[EAM (force field)] NiAl2 (P21/m): cell volume per atom = 13.3 Å^3/atom
[MEAM (force field)] B2 AlFe: cell volume per atom = 12.4 Å^3/atom [expt.: volume = 12.32 Å³/atom (diffraction)]
[r²SCAN] rhombohedral TiSrO3 (R3m, No. 160): cell volume per atom = 12.0 Å^3/atom [expt.: TiSrO3 (Pm-3m): volume = 11.91 Å³/atom (diffraction)]
[GGA-PBEsol] orthorhombic BC2N (Pmm2, No. 25): cell volume per atom = 5.8 Å^3/atom
[PET-OMAD-S (machine-learned potential)] HfTiNbN3 (C2): cell volume per atom = 10.5 Å^3/atom
[PET-OMat-S (machine-learned potential)] tetragonal SnSi2 (I41/amd, No. 141): cell volume per atom = 25.1 Å^3/atom
[GGA-PBEsol] monoclinic SnSi4 (C2, No. 5): cell volume per atom = 22.5 Å^3/atom
[PET-MAD-S 1.6 (machine-learned potential)] La4Ag8MgIn3 (Pm-3m): cell volume per atom = 23.4 Å^3/atom
[SCAN] tetragonal Ca2SeO (P4/mmm, No. 123): cell volume per atom = 20.6 Å^3/atom
[PW91] rock salt CsCl (Fm-3m, No. 225): cell volume per atom = 43.9 Å^3/atom [expt.: volume = 43.24 Å³/atom (diffraction)]
[PET-OMat-S+D3(BJ) (machine-learned potential)] In3Ga3Se2Te4 (Cm): cell volume per atom = 31.2 Å^3/atom
[GGA-PBE] cubic InAl3As4 (P-43m, No. 215): cell volume per atom = 24.9 Å^3/atom
[GGA-PBEsol] R8 Sn (R-3, No. 148): cell volume per atom = 30.2 Å^3/atom [expt.: Sn (I41/amd): volume = 27.06 Å³/atom (298 K, diffraction)]
[r²SCAN] tetragonal Pb2SSe (P4/mmm, No. 123): cell volume per atom = 28.1 Å^3/atom
[WC] cubic Ni3Fe (Fm-3m, No. 225): cell volume per atom = 10.8 Å^3/atom [expt.: Ni3Fe (Pm-3m): volume = 11.14 Å³/atom (diffraction)]
[r2SCAN+rVV10] CaSnO3 (R-3): cell volume per atom = 13.3 Å^3/atom [expt.: volume = 13.29 Å³/atom (diffraction)]
[PET-OMat-S (machine-learned potential)] monoclinic ZrHf7Si8 (C2, No. 5): cell volume per atom = 17.2 Å^3/atom
[GGA-PBE] cubic FeGe2TaO6 (Fm-3m, No. 225): cell volume per atom = 11.5 Å^3/atom
[PET-MAD-S 1.6 (machine-learned potential)] FeB-type TiSi (Pnma): cell volume per atom = 14.8 Å^3/atom
[PET-OMat-S (machine-learned potential)] FeCo2Si6 (P-3m1): cell volume per atom = 12.9 Å^3/atom
[PET-MAD-S 1.6 (machine-learned potential)] trigonal TiSi3C4 (P3m1, No. 156): cell volume per atom = 11.0 Å^3/atom
[GGA-PBE] monoclinic InAlN2 (Cm, No. 8): cell volume per atom = 13.0 Å^3/atom
[MACE-MPA-0 (machine-learned potential)] trigonal MoCrCN (P3m1, No. 156): cell volume per atom = 9.2 Å^3/atom
[CHGNet 0.3.0+D3(BJ) (machine-learned potential)] tetragonal SnGeO4 (P-421m, No. 113): cell volume per atom = 11.0 Å^3/atom